Computed values

Formula, Space group, Case, Functional, Remark, Result, experiment
Ni4SbSn, "P4mm, #99", -, r²SCAN+rVV10, -, N(E) within ~0.2 eV of EF 0.644 states/eV per atom, -
FeRu3Si5W, "P4mm, #99", -, HSE06, -, N(E) within ~0.2 eV of EF 0.269 states/eV per atom, -
Ag6Sn, R-3m, -, PBEsol, -, N(E) within ~0.2 eV of EF 0.265 states/eV per atom, -
UNI, P4/nmm, -, rev-vdW-DF2+SOC, doubtful, N(E) within ~0.2 eV of EF 1.146 states/eV per atom, -
Ga4Mn, "Im-3m, #229", under +3% shear between [110] and [001], v2-sregTM, not the ground state, N(E) within ~0.2 eV of EF 0.309 states/eV per atom; DOS spin polarization near EF 56.37 %; maximum atom-resolved spin moment 0.894 Bohr magnetons, "unstrained Ga4Mn (cubic PtHg4 type, Im-3m): ordered moment 0.8 μB (for Mn, 1.5 K, neutron powder diffraction)"
Ag3Ga2, "C2/m, #12", -, vdW-DF3-opt2, -, N(E) within ~0.2 eV of EF 0.275 states/eV per atom, -
NiTa7, "I4/mmm, #139", external pressure of 3 GPa, optB88-vdW, -, N(E) within ~0.2 eV of EF 0.739 states/eV per atom, -
TaTe6Zr2, "C2/m, #12", -, r²SCAN+rVV10, -, N(E) within ~0.2 eV of EF 0.432 states/eV per atom, -
CoFe4Rh, "F-43m, #216", -, HSE06, -, N(E) within ~0.2 eV of EF 0.263 states/eV per atom; DOS spin polarization near EF -14.03 %; Hill-averaged shear modulus GH 67.56 GPa; VRH Young's modulus 177.1 GPa; elastic tensor component C11 273.2 GPa; elastic tensor component C12 97.11 GPa, -
Nb5Ir, Cmmm, at 4 GPa, r²SCAN, -, N(E) within ~0.2 eV of EF 0.546 states/eV per atom, -
Ba3SrMg4, P4/mmm, -, HSE06, -, N(E) within ~0.2 eV of EF 0.661 states/eV per atom, -
S4Sc3, "C2/m, #12", -, LDA, -, N(E) within ~0.2 eV of EF 0.309 states/eV per atom, -
Ba2InPSb, "P21/m, #11", -, v2-sregTM, -, N(E) within ~0.2 eV of EF 0.466 states/eV per atom, -
HgSb2, "P-3m1, #164", -, HSEsol, -, N(E) within ~0.2 eV of EF 0.275 states/eV per atom; average electron speed at the Fermi level 8.961 10⁵ m/s, -
Au5Cr3, "Cmmm, #65", -, r²SCAN, not the ground state, N(E) within ~0.2 eV of EF 0.447 states/eV per atom; DOS spin polarization near EF 26.84 %; maximum atom-resolved spin moment 3.977 Bohr magnetons, -
LaRuGe, P4/nmm, -, MS0, -, N(E) within ~0.2 eV of EF 0.789 states/eV per atom, -
MnB4, Immm, +4.5% shear strain between [001] and [100], LDA, -, N(E) within ~0.2 eV of EF 0.208 states/eV per atom; DOS spin polarization near EF -2.93 %; maximum atom-resolved spin moment 0.493 Bohr magnetons, -
Co4LaNb, "F-43m, #216", -, TM, -, N(E) within ~0.2 eV of EF 1.306 states/eV per atom, -
La4PTe2Se, P2/m, -, PBEsol, -, N(E) within ~0.2 eV of EF 0.466 states/eV per atom; Hill-averaged shear modulus GH 35.08 GPa; VRH Young's modulus 89.87 GPa; polycrystalline Poisson's ratio ν (Hill average) 0.281; longitudinal sound speed in the polycrystalline material 4.230 km/s; transverse elastic wave velocity in the polycrystal 2.335 km/s, -
Ru4CuNi, P3m1, -, LDA, -, N(E) within ~0.2 eV of EF 0.998 states/eV per atom, -
FeS, P63/mmc, -, vdW-DF2, -, N(E) within ~0.2 eV of EF 1.182 states/eV per atom, -
Ag5Au2, "I4/mmm, #139", -, PBEsol, "doubtful: the k-mesh, or the interpolation on it, may be too coarse", N(E) within ~0.2 eV of EF 0.238 states/eV per atom, -
Ge2RuSn3Y3, "P-62m, #189", uniaxially strained by +0.75% along [1-100], PBEsol, -, N(E) within ~0.2 eV of EF 0.529 states/eV per atom; E_strained − E_unstrained -0.443 meV per atom; applied uniaxial stress (σ > 0 for tension) -0.547 GPa, -
BIr6Y2, "Fm-3m, #225", -, mTASK, -, N(E) within ~0.2 eV of EF 0.395 states/eV per atom, -
AuMo2, "I4/mmm, #139", -, PBEsol, -, N(E) within ~0.2 eV of EF 0.749 states/eV per atom; average electron speed at the Fermi level 5.310 10⁵ m/s, -
Pt4Ti3, "I4/mmm, #139", -, HSE12s, -, N(E) within ~0.2 eV of EF 0.460 states/eV per atom, -
ZrPo, P63/mmc, +1.5% uniaxial strain along [1-100], r²SCAN+SOC, -, N(E) within ~0.2 eV of EF 0.336 states/eV per atom, -
Rb2KAs, P63/mmc, "+1% biaxial strain in the (0001) plane, other dimensions held", WC, -, N(E) within ~0.2 eV of EF 0.688 states/eV per atom, -
CGe3Si6, "R3m, #160", -1% biaxial strain parallel to (0001), r²SCAN, -, N(E) within ~0.2 eV of EF 0.056 states/eV per atom; E_strained − E_unstrained 2.654 meV per atom; mean in-plane stress (negative in compression) -2.242 GPa, -
MoCr2C, Cmcm, -0.75% uniaxial strain along [100], r²SCAN, -, N(E) within ~0.2 eV of EF 0.703 states/eV per atom; E_strained − E_unstrained 0.745 meV per atom; applied uniaxial stress (σ > 0 for tension) -2.817 GPa, -
LaIrPd, Imma, +3% biaxial strain in the (001) plane, HSE06, -, N(E) within ~0.2 eV of EF 0.459 states/eV per atom; E_strained − E_unstrained 12.25 meV per atom; mean in-plane stress (negative in compression) 3.215 GPa, -
GaN2Ni4Zn, "P-6m2, #187", -, OFR2, -, N(E) within ~0.2 eV of EF 0.726 states/eV per atom, -